crystal & space group & case & method & remark & result & experimental value \\
\hline
WNbSe2Te2 & P3m1, no. 156 & - & rev-vdW-DF2 & - & theoretical density 8.071 g cm⁻³; mean nearest-neighbor separation 2.644 Å; a 3.485 Å; length of lattice vector c 26.98 Å; mean bond length between the Nb site and its 6 nearest neighbours 2.696 Å & - \\
Ga3AsP2O12 & C2, no. 5 & +0.8% biaxial strain in the (001) plane & CHGNet 0.3.0 (machine-learned potential) & - & cell volume per atom 14.2 A^3/atom & - \\
KMgP & P4/nmm, no. 129 & - & PET-OMat-S (machine-learned potential) & - & cell volume per atom 25.4 A^3/atom & - \\
Mg5ZnO6 & Cmmm, no. 65 & +1% biaxial strain in the (001) plane & DFT-PBEsol & without LO-TO splitting & maximum zone-center phonon frequency (no LO-TO splitting) 551 cm-1 & - \\
ZrWN2 & P-6, no. 174 & -1.5% biaxial strain in the (10-10) plane & DFT-PBE & - & density of states within about 0.4 eV of the Fermi energy 0.158 states/eV per atom; strain energy per atom 9.428 meV/atom; mean in-plane stress σ∥ (positive = tensile) -8.472 GPa & - \\
MnFe5Sn2Ge2 & Cm, no. 8 & - & DFT (r2SCAN) & - & density of states within about 0.2 eV of the Fermi energy 0.532 states/eV per atom; near-EF spin polarization -24.46 %; maximum site-projected spin moment 3.010 μ_B & - \\
Sr2HfRuO6 & C2/m & -0.5% biaxial strain in the (100) plane & DFT-PBEsol & - & net magnetic moment μ 0.20 μ_B/atom & - \\
Ti5C2N3 & C2/m, no. 12 & +1.5% biaxial strain in the (001) plane & DFT (r2SCAN) & - & a 9.710 Å; b lattice parameter 4.331 Å; length of lattice vector c 6.787 Å; theoretical density 5.075 g cm⁻³; mean nearest-neighbor separation 2.118 Å; distance from carbon to the closest atom in its first coordination shell 2.102 Å & - \\
KLiTa2O6 & R3 & +1.2% biaxial strain in the (0001) plane & DFT-PBE & - & hole effective mass (harmonic mean over directions) 1.645 m_e; strain energy per atom 3.311 meV/atom; mean in-plane stress σ∥ (positive = tensile) 3.635 GPa & - \\
SnCdO2 & P4mm, no. 99 & on the lattice of SnMgO2 & DFT (r2SCAN) & doubtful & hole effective mass (harmonic mean over directions) 1.098 m_e & - \\
WHfTe4 & - & two-dimensional structure, +1% biaxial strain in its plane & HSEsol & - & computed E_gap 0.00 eV & - \\
InGaBSb3 & Cm & - & optB88-vdW & - & density of states within about 0.4 eV of the Fermi energy 0.111 states/eV per atom & - \\
ordered SrZr0.5Ti0.5O3 & I4/m, no. 87 & +3% biaxial strain in the (110) plane, other dimensions held & DFT-PBE & - & mean in-plane stress σ∥ (positive = tensile) 10.00 GPa & - \\
cubic gallium arsenide & - & +3% biaxial strain in the (001) plane & optB88-vdW & - & cell volume per atom 24.4 A^3/atom & unstrained GaAs (F-43m): volume = 22.59 Å³/atom (diffraction) \\
potassium tantalate (KTaO3) & Pm-3m, no. 221 & -1.2% biaxial strain in the (001) plane & DFT-PBEsol & - & cell volume per atom 12.5 A^3/atom & unstrained KTaO3 (Pm-3m): volume = 12.69 Å³/atom (298 K, diffraction) \\
Ti4Si3Ge & P2/m & +0.8% uniaxial strain along [001] & DFT-PBE & - & density of states within about 0.2 eV of the Fermi energy 0.513 states/eV per atom & - \\
PbCaHfSnO6 & F-43m, no. 216 & - & DFT-PBEsol & - & heat of formation -2.37 eV per atom & - \\
h-BN & P63/mmc & - & DFT (LDA) & - & computed E_gap 3.39 eV & band gap = 6.4 eV (hexagonal, approximate) \\
MgZn2S3 & Cc, no. 9 & +3.6% shear strain between [001] and [010] & DFT-PBEsol & - & computed direct band gap 2.359 eV & - \\
InAlSb2 & Amm2 & - & DFT (r2SCAN) & - & density of states within about 0.2 eV of the Fermi energy 0.419 states/eV per atom; average vF 7.503 10⁵ m/s & - \\
ZrSnS4 & P2/m, no. 10 & - & PBE+D3(BJ) & - & a 5.723 Å; b lattice parameter 3.642 Å; length of lattice vector c 6.410 Å; theoretical density 4.205 g cm⁻³; mean nearest-neighbor separation 2.557 Å; lattice angle β of the conventional cell 91.97 ° & - \\
Mo2Ru3Co & Cm & +0.8% uniaxial strain along [010] & SevenNet-l3i5 (machine-learned potential) & - & cell volume per atom 14.2 A^3/atom & - \\
CoCu & P-6m2, no. 187 & - & DFT-PBEsol & - & heat of formation 0.16 eV per atom & - \\
EuAgCu5 & Pnma, no. 62 & - & PBE+U & - & cell volume per atom 16.2 A^3/atom & - \\